According to DFT-r2SCAN, ordered Ge0.5Si0.5O2 [I4_1md, no. 109] (+1.5% (001) biaxial strain) has a lowest zone-center optical phonon frequency (negative if imaginary) of 203.8 cm^-1, a relative permittivity ε_r (electronic contribution, averaged over directions) of 3.619, an isotropically averaged refractive index n(λ → ∞) of 1.902 and a Δn (n_e − n_o) of 0.061. According to HISS, NbAgCu4 [F-43m, no. 216] has a calculated bandgap of 0.00 eV. At the DFT-HSE06 level, NiAs-type MgTe (+4.5% (0001) biaxial strain) shows a calculated smallest valence-to-conduction band gap at the same k-point of 1.643 eV, a hole effective mass (harmonic mean over directions) of 0.270 m0, a total energy per atom referenced to zero strain of 32.80 meV atom⁻¹ and a mean in-plane stress σ_∥ (positive = tensile) of 4.198 GPa. Measurements on unstrained MgTe (F-43m) find a band gap of 3.6 eV. According to MACE-MPA-0 (machine-learned potential), Nb3Ru5Ni4 [Pmmm, no. 47] has a bulk elastic modulus of 248 GPa.